Q: What does r2SCAN meta-GGA give for Ga4InN3Sb2 in Imm2?
A: The theoretical density is 5.985 g/cm^3, the mean NN distance is 2.148 Å, the a-axis length is 3.200 Å, the cell parameter along the b axis is 3.274 Å, the c lattice constant is 35.98 Å and the mean bond length between the N site and its 4 nearest neighbours is 2.013 Å.

Q: What does r2SCAN meta-GGA give for the V-Fe-Co compound V3FeCo4 in I4/mmm (at 5 GPa) (remark: doubtful)?
A: The computed Eg is 0.00 eV.

Q: What does DFT (PBEsol) give for the La-Ga-Al-Pb compound La2GaAl2Pb in P-6m2?
A: The volume is 25.3 Å³ per atom.

Q: What does PET-OMat-S (machine-learned potential) give for Ca2Ga2O5 (calcium gallium oxide) in Ima2 (-2% biaxial strain in the (001) plane)?
A: The volume is 12.2 Å³ per atom.

Q: What does GW (G0W0 from r2SCAN) give for CrVO4-type gallium phosphate in Cmcm (on the lattice of AlPO4)?
A: The computed Eg is 6.70 eV.
Measurements on unstrained GaPO4 (P3121) find a band gap of 7.1 eV.

Q: What does r2SCAN0 give for Sn4Mg3GeO8 in Pm (at 3 GPa)?
A: The computed Eg is 1.61 eV.

Task: estimate the r2SCAN meta-GGA result for CsRbNiC2 in P-6m2.
Answer: volume 25.6 Å³ per atom

Q: What does HSE06+D3 give for C8H26Al2N4 in P-1?
A: The computed lowest direct bandgap is 5.122 eV.